First-principles data

1. monoclinic Ti₈Al₄CN₃ [#10], under biaxial strain of +3% in the (001) plane, other dimensions fixed: DFT-PBEsol (remark: doubtful: the average over energy may be far from the value at the Fermi level itself, and can even change the other way) N(E) within ~0.4 eV of E_F 0.467 states/eV per atom
2. rhombohedral Mg₂LaNi₉ [#166], under biaxial strain of -1% in the (0001) plane: optB88-vdW N(E) within ~0.4 eV of E_F 0.982 states/eV per atom, maximum local spin moment 0.189 Bohr magnetons
3. tetragonal Fe₈Co₇Pt [#123]: WC N(E) within ~0.4 eV of E_F 0.773 states/eV per atom, spin polarization near the Fermi level -57.14 %, maximum local spin moment 2.883 Bohr magnetons
4. monoclinic InB₃N₄ [#12], in the unit cell of GaB₃N₄: rev-vdW-DF2 N(E) within ~0.4 eV of E_F 0.112 states/eV per atom
5. CrN [I4/mmm]: PW91 N(E) within ~0.4 eV of E_F 0.567 states/eV per atom, maximum local spin moment 1.986 Bohr magnetons [observed: CrN (phase not stated): ordered moment = 2.4 μB (for Cr, 77 K)]
6. tetragonal HfVN₂ [#123], non-spin-polarized: DFT-PBE N(E) within ~0.4 eV of E_F 0.728 states/eV per atom
7. monoclinic Nb₈CN₇ [#12]: DFT-PBEsol N(E) within ~0.4 eV of E_F 0.271 states/eV per atom
8. tetragonal Ba₃SnNb₂O₉ [#123]: DFT-PBEsol N(E) within ~0.4 eV of E_F 0.193 states/eV per atom
9. tetragonal Sr₂Cu₃O₄Cl₂ [#139]: DFT-PBEsol N(E) within ~0.4 eV of E_F 0.241 states/eV per atom, spin polarization near the Fermi level 8.15 %, maximum local spin moment 0.461 Bohr magnetons [observed: ordered moment = 0.4 μB (single crystal, for Cu, 10 K, neutron diffraction)]
10. monoclinic Mo₃Al₈ [#12], uniaxial [010] strain of -2%: DFT-r2SCAN N(E) within ~0.4 eV of E_F 0.179 states/eV per atom, total energy per atom referenced to zero strain 4.048 meV atom⁻¹, σ (uniaxial, tension positive) -4.319 GPa
11. tetragonal Fe₆PtPd₅ [#123], uniaxial [100] strain of -2.4%: DFT-PBE N(E) within ~0.4 eV of E_F 0.748 states/eV per atom, spin polarization near the Fermi level -55.13 %, maximum local spin moment 2.925 Bohr magnetons, σ (uniaxial, tension positive) -7.366 GPa
12. monoclinic MoSeO₄ [#10], external pressure of 7.5 GPa: DFT-PBEsol N(E) within ~0.4 eV of E_F 0.400 states/eV per atom, maximum local spin moment 0.953 Bohr magnetons